Simulation summary

Q: What does HSE06 give for trigonal Y2HfP3 in P-3m1, #164?
A: The single-crystal elastic constant C33 is 191.6 GPa, the single-crystal elastic constant C44 is 96.12 GPa, the Poisson's ratio (Voigt–Reuss–Hill average) is 0.215, the polycrystalline longitudinal sound velocity is 5.964 km/s, the v_t (polycrystal) is 3.595 km/s and the θ_D from the mean sound velocity is 430.6 K.

As measured, unstrained ZnV2O6 (C2/m) has a static permittivity of 14.6 (polycrystal, microwave dielectric measurement).
Task: estimate the PBEsol result for orthorhombic zinc metavanadate (ZnV2O6) in Amm2, #38 (-1% (001) biaxial strain).
Answer: static dielectric constant 14

Task: estimate the r2SCAN+SOC result for rhombohedral Hf2Mo3Pt in R-3m, #166.
Answer: density of states N(E) averaged over approximately E_F ± 0.2 eV 0.828 states/eV per atom

Q: What does LDA give for cubic NaCaP in F-43m, #216?
A: The lowest ω_opt(Γ) (< 0 if imaginary) is 205.4 cm^-1.

Measurements on MgCl2 (R-3m) find a band gap of 9.2 eV.
Q: What does SOGGA11-X give for α-magnesium dichloride?
A: The calculated band-gap energy is 8.9 eV.

Task: estimate the HSE06 result for cubic KZnSb in F-43m, #216.
Answer: formation energy from the elements -0.2 eV per atom

Task: estimate the r2SCAN result for orthorhombic YNi4Ga in Cmmm, #65.
Answer: density of states N(E) averaged over approximately E_F ± 0.2 eV 0.540 states/eV per atom and bulk resistivity × MFP, directional mean 14.46 10⁻¹⁶ Ω m²

Task: estimate the rev-vdW-DF2 result for rhombohedral SnPb3S8 in R-3, #148.
Answer: m_h* (harmonic average over directions) 0.209 m0

Task: estimate the r2SCAN result for orthorhombic ordered Ge0.5Si0.5O2 in Cmmm, #65 (biaxially strained by +1.6% in the (010) plane, cell otherwise fixed).
Answer: mean NN distance 1.827 Å, smallest first-neighbour distance of silicon 1.810 Å and largest Si–ligand distance in the first coordination shell 1.827 Å

In experiments on ZnP2 (P43212), the band gap is 2.1 eV (single crystal, indirect gap).
Task: estimate the LDA result for orthorhombic zinc diphosphide (ZnP2) in Pna21, #33.
Answer: calculated band-gap energy 1.4 eV

Task: estimate the r2SCAN+rVV10 result for cubic LiBa2NbO6 in Fm-3m, #225 (remark: doubtful: a missing or small moment may come from starting with too little spin, or none).
Answer: formation energy from the elements -2.6 eV per atom

Q: What does PET-MAD-S 1.6 (machine-learned potential) give for tetragonal MoAlC in P4/nmm, #129?
A: The lowest ω_opt(Γ) (< 0 if imaginary) is 88.96 cm^-1.

Task: estimate the OFR2 result for tetragonal LaAuZnGa2 in I-4m2, #119.
Answer: V/N 20 A^3/atom

Q: What does PBEsol+DMFT give for orthorhombic aluminium vanadate (AlVO4) in Cmcm, #63?
A: The maximum dynamically screened moment of a d shell in the paramagnetic state is 0.052 μ_B and the largest instantaneous d-electron local moment is 1.475 μ_B.

Experiment gives unstrained NbRu2Al (Fm-3m) a volume of 14.43 Å³/atom (diffraction).
Task: estimate the MS1 result for L21 NbRu2Al (uniaxially strained by +1.5% along [111]).
Answer: V/N 15 A^3/atom

Task: estimate the PBEsol result for trigonal Sr3SSe2 in P-3m1, #164.
Answer: formation energy from the elements -2.1 eV per atom

Experimentally, Si0.5Ge0.5 (diamond-type random alloy, Fd-3m) has a highest zone-centre phonon of 490 cm⁻¹ (film, 300 K, Raman scattering).
Q: What does LDA give for zincblende Si0.5Ge0.5 (P = 4.5 GPa) (remark: without LO-TO splitting)?
A: The highest-frequency Γ mode without LO–TO splitting is 432 cm^-1.

Task: estimate the HSEsol+SOC result for orthorhombic Lu3GaInN5 in Imm2, #44.
Answer: calculated minimum direct band gap 1.669 eV

Task: estimate the PBEsol result for CdMg3SeTe3 in Amm2.
Answer: V/N 32 A^3/atom

Experimentally, CdSe (P63mc) at ambient pressure has a shear modulus of 15.3 GPa and a Young's modulus of 50 GPa. Experimentally, CdSe (hexagonal, P63mc) at ambient pressure has a C11 of 74.1 GPa (single crystal, constant electric field) and a C13 of 39.3 GPa (single crystal, constant electric field). Experimentally, CdSe (hexagonal, point group 6mm, P63mc) at ambient pressure has a C12 of 45.2 GPa (single crystal).
Q: What does PBEsol give for wurtzite cadmium selenide in P63mc, #186 (P = 6 GPa)?
A: The arithmetic mean of the Voigt and Reuss shear moduli is 8.99 GPa, the modulus of elasticity (Hill average) is 25.98 GPa, the single-crystal elastic constant C11 is 90.11 GPa, the single-crystal elastic constant C12 is 77.46 GPa and the single-crystal elastic constant C13 is 67.72 GPa.

Task: estimate the vdW-DF-cx result for CoNiCuSn2 in P3m1.
Answer: calculated band-gap energy 0.0 eV

Q: What does HSE06 give for Ti2Rh in I4/mmm (-2.4% biaxial strain in the (001) plane)?
A: The lowest ω_opt(Γ) (< 0 if imaginary) is 182.3 cm^-1.

Task: estimate the PET-OMat-S (machine-learned potential) result for CaLa2Cu in R-3m.
Answer: formation energy from the elements 0.1 eV per atom

Task: estimate the LDA result for trigonal AgCu2Al2 in P3m1, #156.
Answer: calculated band-gap energy 0.0 eV

Task: estimate the WC result for trigonal RbAu3Te2 in P-3m1, #164 (remark: doubtful: it relaxed to a cell whose proportions differ from the given one's by over 8%).
Answer: lowest ω_opt(Γ) (< 0 if imaginary) 36.00 cm^-1

Task: estimate the PBEsol result for rhombohedral magnesium cyanamide (MgCN2) in R-3m, #166 (uniaxially strained by -1% along [11-20]).
Answer: energy difference ΔE with respect to the unstrained lattice 0.461 meV/atom and uniaxial stress σ (positive in tension) -1.227 GPa

Q: What does AM05 give for rhombohedral Ba2SrLa4O9 in R3, #146 (remark: doubtful: it includes the strain energy of another functional's geometry)?
A: The ΔH_mix relative to Ba3La4O9 (R3) and Sr3La4O9 (R3) is -0.798 meV/atom.

Task: estimate the PET-OMat-S (machine-learned potential) result for Ti6IrBi in Pm-3 (+1.5% biaxial strain in the (001) plane).
Answer: energy difference ΔE with respect to the unstrained lattice 5.424 meV/atom and average in-plane stress (tensile positive) 3.199 GPa

Q: What does PBEsol give for CuPbAsO4 in P-1?
A: The V/N is 15 A^3/atom.

Task: estimate the PET-MAD-S 1.6 (machine-learned potential) result for trigonal ordered Sn1.25Si0.75Pb in P3m1, #156 (remark: without LO-TO splitting).
Answer: highest-frequency Γ mode without LO–TO splitting 312 cm^-1

Task: estimate the PBEsol result for trigonal ordered Mg0.25Cd0.75S0.75Se0.25 in P3m1, #156 (P = 3 GPa).
Answer: lowest ω_opt(Γ) (< 0 if imaginary) 27.77 cm^-1

Q: What does HSE06 give for Na2TlGaSe6 in Cm?
A: The electron effective mass is 0.20 m0.